DFT results

r2SCAN+D3(BJ)-ATM gives Zr₃TiO₈ in Cmmm, orthorhombic a calculated smallest direct gap of 3.083 eV. HSE06+D3 gives an atomically thin sheet of TiSn₃S₈ in P2/m, monoclinic (2 layers) a calculated smallest direct gap of 1.846 eV. PBEsol predicts that KRhSe2 in P-3m1 has a calculated smallest direct gap of 0.981 eV. HSE06 predicts that the (010) surface of Ga3Al2N2P3 in Cm (3.6 Å film) has a calculated smallest direct gap of 3.237 eV. GW (G₀W₀@r2SCAN) predicts that Sr₂AsCl in R-3m, rhombohedral has a calculated smallest direct gap of 2.252 eV. SCAN+rVV10 gives InGaSSe in Pmn21 a calculated smallest direct gap of 1.841 eV. When Cd0.6Mg0.4Te (alloy, F-43m) is measured, the band gap is 2.35 eV (film, 5 K). HSE06 gives a (1 0 0) slab of Mg₂Cd₃Te₅ in C2, monoclinic (5.1 Å film) a calculated smallest direct gap of 2.363 eV. As measured, bulk Li2CdSiS4 (Pmn21) has a band gap of 3.76 eV. PBEsol predicts that a (1 0 0) slab of Li₂CdSiS₄ in I-4, tetragonal (8.4 Å film) has a calculated smallest direct gap of 2.657 eV. HSE06 predicts that a (11-20) slab of Ba₂Zn₂O₂SeTe in P3m1, trigonal (8.4 Å film) has a calculated smallest direct gap of 3.032 eV. Measurements on La2CrO6 (C2/c) find a band gap of 2.39 eV (powder, diffuse reflectance absorption edge). HISS+SOC gives La₂CrO₆ in C2/c, monoclinic a calculated smallest direct gap of 4.036 eV. HSEsol gives a (1 0 0) slab of Ca₂PdH₄ in I4/mmm, tetragonal (7.0 Å film) a calculated smallest direct gap of 0.293 eV. vdW-DF3-opt2 gives the (010) surface of SrInClBr2 in P21/m (14.1 Å film) a calculated smallest direct gap of 3.225 eV. LDA predicts that a (0 1 0) slab of Ga₂AlAsSe₃ in Cm, monoclinic (9.7 Å film) (remark: doubtful: the cell's symmetry or starting geometry may have kept it from a lower structure) has a calculated smallest direct gap of 0.999 eV. In experiments on WMoS2Se2 (alloy, P63/mmc), the optical gap is 1.74 eV (nanostructure, UV-Vis absorbance). HSE06+D3 gives a sheet of WMoS2Se2 in C2/m (2 layers) a calculated smallest direct gap of 2.144 eV. HSE06 gives a (0 1 0) slab of ScIn₂GaN₄ in C2/m, monoclinic (6.4 Å film) a calculated smallest direct gap of 1.103 eV. r2SCAN predicts that GaBAs₂ in P3m1, trigonal has a calculated smallest direct gap of 0.454 eV.